First-principles data

Q: What does r²SCAN+D4 give for ordered Zn0.5Cd0.5O [P4/mmm] (+3.6% uniaxial strain along [001], other dimensions held)?
A: The calculated Eg is 0.00 eV.

Q: What does r2SCAN give for CdCl3Fr [Pm-3m] (+2.25% shear strain between [110] and [001])?
A: The strain energy Es is 0.755 meV/atom and the shear stress τ is 0.364 GPa.

Task: estimate the LDA result for MgHg2ZnSe4 [R3m] (+2.4% uniaxial strain along [0001]).
Answer: V/N 26.2 Å³ per atom

Q: What does r2SCAN give for WRuIrRh [F222]?
A: The lattice parameter a is 5.426 angstrom, the lattice parameter b is 5.421 angstrom, the lattice parameter c is 7.733 angstrom, the calculated density is 16.94 g cm⁻³, the avg. NN distance rNN is 2.710 angstrom and the average distance between Ru and its 12 nearest neighbours is 2.719 angstrom.

Experiment gives unstrained SiC (P63mc) a volume of 10.34 Å³/atom (diffraction).
Q: What does GFN1-xTB (tight binding) give for 2H-silicon carbide (+0.75% biaxial strain in the (11-20) plane)?
A: The V/N is 11.4 Å³ per atom.

Task: estimate the SevenNet-l3i5 (machine-learned potential) result for Pb4SnS3Se2 [Imm2] (-1% biaxial strain in the (100) plane).
Answer: V/N 27.5 Å³ per atom

Q: What does LC-ωPBE+SOC give for BrCl3KPdTl [Pm]?
A: The polycrystalline transverse sound velocity is 1.344 km/s and the θD^el is 140.3 K.

Task: estimate the PBEsol result for ordered Sr0.75Ca0.25O2 [P2].
Answer: polycrystalline transverse sound velocity 2.881 km/s and θD^el 396.4 K

Measurements on unstrained ZnO (zinc blende, F-43m) find a band gap of 3.27 eV.
Q: What does GW (G₀W₀@r²SCAN) give for ZnO (zinc oxide) [F-43m] (+1.2% uniaxial strain along [001])?
A: The calculated minimum vertical band gap is 2.291 eV.

Q: What does PBEsol give for Cd2Pb4SnTe7 [R3m]?
A: The V/N is 31.1 Å³ per atom.

Experiment gives unstrained Fe2MnSi (Fm-3m) a saturation moment per atom of 0.625 μB (isothermal magnetization at 100 K).
Q: What does r²SCAN+SOC give for L21 Fe2MnSi (+3.6% shear strain between [110] and [001])?
A: The net spin moment is 0.75 Bohr magnetons per atom.

Q: What does GW (G₀W₀@PBEsol) give for macedonite (lead titanate) (+2% uniaxial strain along [100], other dimensions held)?
A: The calculated Eg is 3.79 eV.

Task: estimate the PBEsol result for O6Ti3V [R3].
Answer: V/N 10.0 Å³ per atom

Q: What does LDA give for Ca2F2Na2SeTe [P4mm]?
A: The formation energy is -2.30 eV atom⁻¹.

Q: What does MACE-MPA-0 (machine-learned potential) give for La2LiO6Ta [P21/c]?
A: The formation energy is -3.30 eV atom⁻¹.

Q: What does HSE06+D3(BJ) give for AsFO [Pna21] (+2% uniaxial strain along [001])?
A: The calculated Eg is 5.42 eV.

Task: estimate the PBEsol result for As2NbZr [P-6m2].
Answer: formation energy -0.85 eV atom⁻¹

Q: What does PBEsol give for HfMo3Nb2 [Cmmm]?
A: The lowest zone-center optical phonon frequency (negative if imaginary) is 59.22 cm^-1, the λe-ph is 0.698 and the 300 K electron mean free path is 6.344 nm.

When unstrained TiSe2 (1T, normal state (1x1x1), P-3m1) is measured, the band gap is 0.08 eV (300 K, ARPES).
Q: What does PBEsol give for TiSe2 (titanium diselenide) [Fd-3m] (on the lattice of TiS2)?
A: The calculated Eg is 0.00 eV.

Q: What does BEEF-vdW give for In3Sr [R-3m] (remark: doubtful: it relaxed to a cell whose proportions differ from the given one's by over 8%)?
A: The density of states N(E) averaged over approximately EF ± 0.2 eV is 0.408 states/eV per atom and the mean magnitude of the group velocity on the Fermi surface is 6.726 10⁵ m/s.

Task: estimate the PBEsol result for CaIn5Pd [P4/mmm].
Answer: bulk modulus 59 GPa

Task: estimate the HSE06 result for Ag2InAlS2Se2 [C2].
Answer: ω_max(Γ) of the simulation cell 424.4 cm^-1

Q: What does PET-MAD-S 1.6 (machine-learned potential) give for Nb5Zn [P-62m]?
A: The stiffness matrix element C11 is -897.9 GPa, the stiffness matrix element C12 is 1216 GPa, the stiffness matrix element C13 is 97.49 GPa, the stiffness matrix element C33 is 215.4 GPa and the stiffness matrix element C44 is 17.05 GPa.

Task: estimate the LDA result for ordered MgS0.5Se0.5 [R-3m].
Answer: V/N 18.2 Å³ per atom

Q: What does WC give for AlC2Nb2Ti [P3m1]?
A: The density of states N(E) averaged over approximately EF ± 0.4 eV is 0.349 states/eV per atom.

Task: estimate the PET-MAD-S 1.6 (machine-learned potential) result for TiCoSi [P-62m] (+1.2% uniaxial strain along [11-20]).
Answer: V/N 12.8 Å³ per atom

Q: What does r²SCAN0 give for spinel magnesium indium selenide?
A: The V/N is 25.5 Å³ per atom.

Q: What does r²SCAN+SOC give for AlCTaTi [P63mc]?
A: The formation energy is -0.77 eV atom⁻¹.

Task: estimate the DD-r²SCANH result for AsHInRb [P3m1].
Answer: calculated minimum vertical band gap 1.605 eV

Task: estimate the SCAN0 result for As2CuGa3Se2 [P-4m2] (at 4.5 GPa).
Answer: calculated minimum vertical band gap 2.167 eV

Q: What does PBEsol give for Ag4HClBr2 [P2/m]?
A: The formation energy is -0.23 eV atom⁻¹.

Q: What does rVV10 give for FeMgPt2 [P4/mmm] (-0.5% biaxial strain in the (001) plane)?
A: The net spin moment is 0.86 Bohr magnetons per atom.